Simulation summary

Pb3 Si3 Sn2 (Cmm2), (001) plane strained biaxially by -1%
functional: PET-MAD-S 1.6 (machine-learned potential)
average volume per atom: 30.8 A^3/atom

Zn4As2IBr (I-4), +1.6% biaxial strain in the (100) plane, other dimensions held
functional: GW (G0W0 from HSE06)
theoretical band gap: 2.52 eV

Al4 Ga1 N4 P1 (P1)
functional: DFT-LDA
remark: doubtful: it includes the strain energy of another functional's geometry
mixing enthalpy with respect to I-4 GaAl4P5 and I-4 GaAl4N5: 131.5 meV per atom

zinc-blende strontium oxide (F-43m)
functional: DFT (PBEsol)
average high-frequency dielectric constant: 3.429
directionally averaged long-wavelength refractive index: 1.852
Δn (n_e − n_o): 0.000
measured: SrO (Fm-3m): electronic permittivity = 3.5, refractive index = 1.87 (at 589.3 nm, 293 K)

SiC (P3m1), -1.5% biaxial strain in the (11-20) plane
functional: r²SCAN+D3(BJ)-ATM
average volume per atom: 10.0 A^3/atom
measured: unstrained SiC (R3m): volume = 10.36 Å³/atom (diffraction)

Ge1 Ni4 Y1 (Cmmm)
functional: DFT (PBEsol)
electronic density of states near the Fermi level (within about 0.4 eV): 0.673 states/eV per atom
highest zone-center phonon frequency of the computed cell: 321.2 cm^-1

Co3 Si4 W1 (R3)
functional: PET-OMat-S (machine-learned potential)
remark: without LO-TO splitting
highest Γ-point phonon frequency: 437 cm^-1

Cu1 Pt3 Y2 (R-3m)
functional: OFR2
remark: doubtful: it includes the strain energy of another functional's geometry
formation energy: -0.99 eV/atom